Compound & Space group & Case & Functional & Result & experiment \\
\hline
GaIr$_2$Y$_2$ & Immm & - & HSE06 & D(E) averaged from about 0.2 eV below to about 0.2 eV above E$_F$ 0.350 states/eV per atom & - \\
CuCeGe & P6$_3$/mmc & +1.6% (0001) biaxial strain, out-of-plane dimension fixed & AM05 & D(E) averaged from about 0.2 eV below to about 0.2 eV above E$_F$ 2.944 states/eV per atom; spin polarization P close to the Fermi level 78.67 %; largest on-site spin moment 0.706 μB; strain energy 6.378 meV/atom; mean in-plane stress (negative in compression) 3.535 GPa & unstrained CuCeGe (P63/mmc): ordered moment = 1.11 μB (for Ce, 1.5 K, neutron powder diffraction) \\